DFT results

When TiWAgCu2 [No. 107] is calculated with rev-vdW-DF2, the volume is 14.6 Å³ per atom.
When Nb2CoInS2 [No. 6] is calculated with DFT (PBE), the volume is 16.6 Å³ per atom.
We ran DFT (PBE) on Ba2SrTi3O9 [P3m1] and found that its volume is 13.1 Å³ per atom.
When Sr2TiSnO6 [No. 87] is calculated with DFT (PBE), the volume is 12.9 Å³ per atom.
When ordered Na0.75Li0.25Cl0.75I0.25 [No. 160] (+1% equibiaxial strain in (0001)) is calculated with DFT-LDA, the volume is 22.0 Å³ per atom.
When InGaBiI [No. 186] is calculated with vdW-DF-cx, the volume is 36.8 Å³ per atom.
We ran MACE-MPA-0 (machine-learned potential) on LaLuAl2O6 [P4/mmm] and found that its volume is 10.5 Å³ per atom.
When zirconium disulfide [No. 14] (-1.2% equibiaxial strain in (001)) is calculated with DFT (PBEsol), the volume is 19.6 Å³ per atom.
We ran PET-OMat-S (machine-learned potential) on NiSi [Pmmn] and found that its volume is 11.6 Å³ per atom. In experiments on NiSi (Pnma), the volume is 12.10 Å³/atom (diffraction).
When HfZrO4 [I41/a] is calculated with SevenNet-l3i5+D3(BJ) (machine-learned potential), the volume is 11.3 Å³ per atom.
When spinel cadmium indate is calculated with DFT (PBE), the volume is 14.5 Å³ per atom. Experimentally, it has a volume of 13.75 Å³/atom (diffraction).
We ran r2SCAN meta-GGA on ordered CuI0.25Cl0.75 [No. 215] (-2% equibiaxial strain in (111)) and found that its volume is 20.7 Å³ per atom.
When Cs4F2ICl [No. 127] is calculated with DFT (PBEsol), the volume is 35.5 Å³ per atom.
We ran DFT (PBEsol) on TaNbC2 [R-3m] and found that its volume is 11.0 Å³ per atom.
We ran PET-OMat-S (machine-learned potential) on ordered Sc0.5Al0.5N [No. 156] and found that its volume is 12.6 Å³ per atom.
We ran PET-MAD-S 1.6+D3(BJ) (machine-learned potential) on O3-sodium cobalt oxide (under uniaxial strain of +2% in the [1-100] direction) and found that its volume is 9.3 Å³ per atom.